crystal	symmetry	case	functional	remark	result	expt.
h-BN	-	-2.4% uniaxial strain along [1-100]	rev-vdW-DF2	-	min. optical phonon freq. at Γ (imag. as negative) 35.95 cm⁻¹	-
rock-salt CaO	Fm-3m	-	HSE06@PBE	-	calculated bandgap energy 5.61 eV	band gap 7.03 eV
FePtNi$_{6}$	#225	-	PBEsol	-	a 7.100 Å; density 11.19 g/cm³; avg. NN distance r$_{NN}$ 2.510 Å; shortest Ni–neighbor distance in the first coordination shell 2.510 Å; distance from Ni to its farthest first-shell neighbor 2.510 Å	-
CdPbSSe	P3m1	-	r2SCAN	-	hole effective mass (harmonic mean over directions) 0.690 m_e	-
LiZnC12	P6/mmm	-0.8% biaxial strain in the (11-20) plane	PBE	-	out-of-plane strain ε$_{⊥}$ for the (11-20) orientation 0.137 %	-
W4SSe7	P3m1	-	r2SCAN+D3(BJ)	-	density 9.045 g/cm³; avg. NN distance r$_{NN}$ 2.510 Å; a 3.282 Å; lattice constant c 25.98 Å; W-site bond length averaged over the 6 nearest neighbours 2.515 Å	-
MgSn$_{2}$O$_{3}$	-	two-dimensional structure	LDA	-	CBM depth below vacuum 2.95 eV	-
CdI2-type SnSe$_{2}$	-	-	vdW-DF-cx	doubtful: the gap is so narrow that the bands may be crossed or inverted	calculated minimum direct band gap 0.331 eV	smallest direct gap 1.62 eV (optical measurement)
Sc$_{2}$In$_{3}$AlN$_{6}$	#69	Fmmm order with 67% unlike pairs	RPBE	doubtful: it includes the strain energy of another functional's geometry	total energy with respect to the Pmmm-ordered phase -4.062 meV atom⁻¹	-
Ba$_{2}$HfTe$_{4}$	#139	-	PBE	doubtful	DOS near E$_{F}$ (about ±0.2 eV) 0.083 states/eV per atom	-
SrZrO$_{3}$	#62	+2.25% biaxial strain in the (001) plane	PBEsol	-	atomic volume 14.0 A^3/atom	unstrained SrZrO3 (Pnma): volume 13.79 Å³/atom (diffraction)
ordered In$_{0.25}$Ga$_{0.5}$Sc$_{0.25}$N	#111	-2% uniaxial strain along [100]	MACE-MPA-0 (machine-learned potential)	-	atomic volume 13.4 A^3/atom	-